Computed values

LDA run on RuIr (R-3m), (11-20) face, 4.0 Å thin film finished: DOS within ~0.2 eV of E_F = 1.148 states/eV per atom
PBE run on RhCo (R-3m), (10-10) face, 4.6 Å thin film finished: DOS within ~0.2 eV of E_F = 1.445 states/eV per atom, degree of spin polarisation around E_F = -33.98 %, highest spin magnetic moment among all atomic sites = 2.079 Bohr magnetons
r²SCAN run on IrPdGe (P4/nmm), (1 0 0) face, 5.8 Å thin film finished: DOS within ~0.2 eV of E_F = 0.697 states/eV per atom
LDA run on CoAl7 (P2/m) finished: DOS within ~0.2 eV of E_F = 0.474 states/eV per atom
PBE run on Au (Fm-3m) finished: DOS within ~0.2 eV of E_F = 0.293 states/eV per atom, ⟨v_F⟩ = 13.21 10⁵ m/s
PBE run on NiSi2, (111)-cut slab, ~9 Å thick, outermost Si replaced by V finished: DOS within ~0.2 eV of E_F = 0.625 states/eV per atom, degree of spin polarisation around E_F = 67.64 %, highest spin magnetic moment among all atomic sites = 1.185 Bohr magnetons
LDA run on 2H-TaS2 finished: DOS within ~0.2 eV of E_F = 0.763 states/eV per atom
revPBE run on rock-salt TiN (Fm-3m), (110) surface, 7.4 Å film finished: DOS within ~0.2 eV of E_F = 0.501 states/eV per atom
PBEsol run on LaPtNiSi2 (I4mm) finished: DOS within ~0.2 eV of E_F = 0.436 states/eV per atom
r2SCAN+D3(BJ) run on α-Ga, (0 1 0) face, 11.6 Å thin film (remark: doubtful) finished: DOS within ~0.2 eV of E_F = 0.561 states/eV per atom
PBEsol run on MnCo (P-6m2), (11-20) surface, 8.5 Å film (remark: doubtful) finished: DOS within ~0.2 eV of E_F = 1.925 states/eV per atom
rVV10 run on Cu, (0 0 1) face, 10.9 Å thin film finished: DOS within ~0.2 eV of E_F = 0.305 states/eV per atom
LDA run on VO2, (100)-cut slab, thickness: approx. 9 Å finished: DOS within ~0.2 eV of E_F = 0.533 states/eV per atom, degree of spin polarisation around E_F = 52.38 %, highest spin magnetic moment among all atomic sites = 0.949 Bohr magnetons
PBEsol run on PdAuSn2 (P-3m1), (11-20) face, 4.2 Å thin film finished: DOS within ~0.2 eV of E_F = 0.379 states/eV per atom
r²SCAN run on Mn3Sn (P63/mmc) finished: DOS within ~0.2 eV of E_F = 0.753 states/eV per atom, degree of spin polarisation around E_F = -37.67 %, highest spin magnetic moment among all atomic sites = 3.105 Bohr magnetons; vs experiment: ordered moment 3 μB (hexagonal, AB-stacked breathing kagome, for Mn, neutron diffraction)
PBEsol run on FeNiCu (P3m1), (11-20) face, 5.0 Å thin film finished: DOS within ~0.2 eV of E_F = 0.911 states/eV per atom, degree of spin polarisation around E_F = -57.13 %, highest spin magnetic moment among all atomic sites = 2.825 Bohr magnetons
LDA run on WTiO4 (I-4m2), (1 0 0) face, 7.7 Å thin film (remark: doubtful) finished: DOS within ~0.2 eV of E_F = 0.130 states/eV per atom
rev-vdW-DF2 run on TiMoTe4 (C2/m), isolated sheet, 1-layer slab finished: DOS within ~0.2 eV of E_F = 0.662 states/eV per atom
r²SCAN run on PdZnAl4 (R-3m), (11-20) face, 4.2 Å thin film finished: DOS within ~0.2 eV of E_F = 0.450 states/eV per atom
PBE run on Al, (110)-cut slab, thickness: approx. 10 Å finished: DOS within ~0.2 eV of E_F = 0.513 states/eV per atom
PBE run on GaAl3, (100) film, about 13 Å thick ({211} on the underlying cubic axes), with Si for the outermost Ga (remark: doubtful: the k-mesh, or the interpolation on it, may be too coarse) finished: DOS within ~0.2 eV of E_F = 0.382 states/eV per atom
PBE run on TiFeSb4 (I422), (1 0 0) face, 10.0 Å thin film finished: DOS within ~0.2 eV of E_F = 0.704 states/eV per atom, degree of spin polarisation around E_F = -10.98 %, highest spin magnetic moment among all atomic sites = 2.615 Bohr magnetons
r²SCAN run on SnCuO2 (P4mm), isolated sheet, 1-layer slab (remark: doubtful) finished: DOS within ~0.2 eV of E_F = 0.235 states/eV per atom
LDA run on HfMoN2 (P-6m2), (11-20) face, 7.4 Å thin film finished: DOS within ~0.2 eV of E_F = 0.566 states/eV per atom
r²SCAN run on ThAg2 (P6/mmm), (10-11) face, 10.3 Å thin film finished: DOS within ~0.2 eV of E_F = 0.779 states/eV per atom
PBEsol run on Li2IrGa (F-43m) finished: DOS within ~0.2 eV of E_F = 0.287 states/eV per atom, ⟨v_F⟩ = 8.351 10⁵ m/s
PBEsol run on TiNi3Al2 (P-3m1), (11-20) face, 4.1 Å thin film finished: DOS within ~0.2 eV of E_F = 0.711 states/eV per atom
PBEsol run on Rh3Te4 (C2/m), (001) surface, 11.8 Å film finished: DOS within ~0.2 eV of E_F = 0.729 states/eV per atom
r²SCAN run on Mo2Re (Fmmm), (1 0 0) face, 4.7 Å thin film finished: DOS within ~0.2 eV of E_F = 1.221 states/eV per atom
r²SCAN run on IrTe2, (100)-cut slab, thickness: approx. 10 Å finished: DOS within ~0.2 eV of E_F = 0.486 states/eV per atom
r2SCAN+rVV10 run on RuNiSi2, (110)-cut slab, thickness: approx. 8 Å finished: DOS within ~0.2 eV of E_F = 0.520 states/eV per atom
WC run on WGe2 (I4/mmm), (0 0 1) face, 8.2 Å thin film finished: DOS within ~0.2 eV of E_F = 0.631 states/eV per atom